crystal & symmetry & method & remark & magnetic moment per atom [Bohr magnetons per atom] & measured \\
\hline
Sr2CoFeO6 & #123 & r²SCAN & - & 0.6 & SrFe0.5Co0.5O3 (alloy, Pm-3m): saturation moment per atom = 0.6 μB \\
YScCo2Ge4 & Pmma & r²SCAN & - & 0.0 & - \\
Ba2SmIrO6 & #225 & GGA-PBE & 4f moments left out & 0.2 & - \\
cubic antiperovskite Mg3AsN & - & r²SCAN & - & 0.0 & - \\
LiPt2Ga4 & #123 & r²SCAN & - & 0.0 & - \\
Sr2YUO6 & #14 & r2SCAN+U & the magnetic order is undecided & 0.1 & - \\
LuThPd2 & #38 & GGA-PBE & - & 0.0 & - \\
AlB3O3N(BO3) & #174 & r²SCAN & - & 0.0 & - \\
TlCl (thallous chloride) & #194 & r2SCAN+rVV10 & - & 0.0 & - \\
CsNa2FeF6 & #12 & r2SCAN+U & - & 0.0 & - \\
C3HS5Cl & #1 & r2SCAN+D4 & - & 0.0 & - \\
Ca3Tl & #225 & r²SCAN & - & 0.0 & - \\
MgGa2Te4 & #82 & GGA-PBE & - & 0.0 & - \\
Ca2H(BH4)3 & #6 & r²SCAN & - & 0.0 & - \\
CdCr(BF4)2 & P-1 & r2SCAN+rVV10 & - & 0.0 & - \\
stannite-type copper cobalt tin selenide & - & r2SCAN+rVV10 & - & 0.0 & - \\